Computed values

[PET-OMAD-S (machine-learned potential)] Pt₃Zn₃SiSn (Amm2): volume = 15.2 Å3/atom
[DFT-PBE] B2 RuZr (Pm-3m), pressure: 8 GPa: volume = 16.8 Å3/atom; vs lab value: RuZr (Pm-3m) at ambient pressure: volume = 17.21 Å³/atom (diffraction)
[DFT (r2SCAN)] AlBN₂ (P3m1), (0001) in-plane biaxial strain of +3%: volume = 8.6 Å3/atom
[SevenNet-0 (machine-learned potential)] AlGa₂InO₆ (R3): volume = 10.5 Å3/atom
[DFT-PBE] Mo5Si3 (P63/mcm): volume = 14.6 Å3/atom; vs lab value: Mo5Si3 (I4/mcm): volume = 14.17 Å³/atom (diffraction)
[DFT-PBEsol] Fe6GaIn (P4/mmm), at 10 GPa: volume = 11.9 Å3/atom
[EAM (force field)] Ni₇PtCo₂Fe₂ (Pmm2), (001) in-plane biaxial strain of +1.5%: volume = 11.3 Å3/atom
[PET-OMat-S (machine-learned potential)] L10 CuNi (P4/mmm), [110] axis strained uniaxially by -0.5%: volume = 11.2 Å3/atom
[DFT (LDA)] TaMoS2Te2 (P-6m2): volume = 20.8 Å3/atom
[PBE+U] LiAsVO₄ (Cmcm): volume = 11.5 Å3/atom
[PET-OMat-S (machine-learned potential)] GeSi₃C₃Sn (P3m1), pressure: 6 GPa: volume = 13.4 Å3/atom
[rev-vdW-DF2] InBiSb₂Te₆ (R3m): volume = 32.8 Å3/atom
[PBE+D3(BJ)] BiSb₃S₃Te₃ (R3m), [100] axis strained uniaxially by -3%: volume = 27.6 Å3/atom
[DFT (LDA)] ordered Mg₀.₅Zn₀.₅O (R3m): volume = 11.4 Å3/atom
[PET-OMat-S (machine-learned potential)] CSi7 (P3m1), at 6 GPa: volume = 16.8 Å3/atom
[DFT (r2SCAN)] ZnHgSSe (R3m): volume = 24.3 Å3/atom
[DFT-PBEsol] Fe2PtNi9 (Cmmm), +0.8% uniaxial strain along [100]: volume = 11.0 Å3/atom
[DFT-PBEsol] cubic PbZrO3 (Pm-3m): volume = 14.2 Å3/atom; vs lab value: PbZrO3 (Pbam): volume = 14.25 Å³/atom (300 K, diffraction)
[PET-OMat-S (machine-learned potential)] Sn₂Cu₃Au₃ (P-6m2): volume = 17.5 Å3/atom
[DFT-PBE] B2 CdAu (Pm-3m), (001) in-plane biaxial strain of +2.4%: volume = 19.5 Å3/atom; vs lab value: unstrained CdAu (Pm-3m): volume = 18.30 Å³/atom (diffraction)
[optB86b-vdW] TaWSe₂Te₂ (P-6m2), [1-100] axis strained uniaxially by +0.8%: volume = 23.7 Å3/atom
[PET-OMat-S (machine-learned potential)] Ga₄InAsSb₄ (R3m), (0001) in-plane biaxial strain of -2%: volume = 29.2 Å3/atom
[rev-vdW-DF2] ordered MoSe₀.₅Te₁.₅ (P3m1), (0001) in-plane biaxial strain of -0.75%: volume = 23.8 Å3/atom
[DFT-PBE] Sb2PAs (R3m): volume = 28.7 Å3/atom